First-principles data

As measured, CaLi2 (Fd-3m) has a volume of 28.94 Å³/atom (diffraction). Within r2SCAN+SOC, CaLi2 (Fd-3m) is found to have a volume of 28 Å³ per atom.
MgMoIr2 (P4/mmm) was studied in r²SCAN, where its volume equals 15 Å³ per atom.
Within PET-OMat-S (machine-learned potential), Ag2SiSe3 (P21/c) (-1.2% uniaxial strain along [010]) is found to have a volume of 25 Å³ per atom.
Pt4AlGa3Ge4 (P-43m) (+2% uniaxial strain along [001]) was studied in GGA-PBEsol, where its volume equals 18 Å³ per atom.
Pt7Ni (Fm-3m) (+1% biaxial strain in the (001) plane) was studied in GGA-PBEsol, where its volume equals 15 Å³ per atom.
Within r²SCAN, WSi5C6 (C222) is found to have a volume of 11 Å³ per atom.
CdMg2S2Se (R3m) was studied in GGA-PBEsol, where its volume equals 24 Å³ per atom.
Within PET-MAD-S 1.6 (machine-learned potential), MgAu2ZnGa (P3m1) is found to have a volume of 18 Å³ per atom.